Calculated properties

At the r2SCANh level, Li2InGaTe4 (I-42m) shows an average volume per atom of 31.1 Å3/atom. According to SevenNet-l3i5 (machine-learned potential), NiWTi2 (Immm) has an average volume per atom of 15.0 Å3/atom. According to r2SCAN0, K4Na2AsSb (P-6m2) has a calculated electronic band gap of 1.63 eV. At the rev-vdW-DF2 level, InS (Fm-3m) shows an E_f of -0.54 eV per atom. Experiment gives InS (Pnnm) a formation enthalpy of -138.1 kJ/mol (298.15 K). According to DFT-HSE06, HfBa2O4 (I4/mmm) has a calculated minimum vertical band gap of 5.053 eV. At the DFT-r2SCAN level, CrB-type YSi (Cmcm) (-1.5% biaxial strain in the (100) plane) shows a longest Si–X distance (X = first-shell neighbor) of 2.466 Å and a relative change in the (100) interplanar spacing of 0.943 %. At the HSEsol level, PtCs2H6 (Fm-3m) shows a calculated minimum vertical band gap of 4.807 eV. According to DFT-HSE06, AlTa2 (Fmmm) has a calculated electronic band gap of 0.00 eV. Measurements on AlTa2 (P42/mnm) find a band gap of 0 eV (metallic, no gap). At the DFT-r2SCAN level, CaC2-type BaO2 (-4.5% biaxial strain in the (110) plane) (remark: without LO-TO splitting) shows a highest optical phonon frequency at Γ of 953 cm^-1. In experiments on unstrained BaO2 (I4/mmm), the highest zone-centre phonon is 843 cm⁻¹ (powder, Raman). According to DFT-PBEsol, AgPdY2 (P4/mmm) has an average volume per atom of 21.9 Å3/atom. At the PET-OMat-S (machine-learned potential) level, Ni3Ti2ZrSi3 (P3m1) (on the lattice of ZrTi2Pt3Si3) shows a lowest optical phonon frequency at Γ (imaginary shown as negative) of 97.28 cm^-1. According to HISS, ordered In0.75Ga0.25Se (R3m) (+3% biaxial strain in the (0001) plane, other dimensions held) has a calculated minimum vertical band gap of 0.964 eV.